First-principles data

- trigonal Pb3CGe2 in P3m1, #156: PET-OMat-S (machine-learned potential) bulk modulus 42 GPa
- rock-salt CsH in Fm-3m: r2SCAN meta-GGA bulk modulus 10 GPa [observed: bulk modulus = 7.6 GPa (X-ray diffraction)]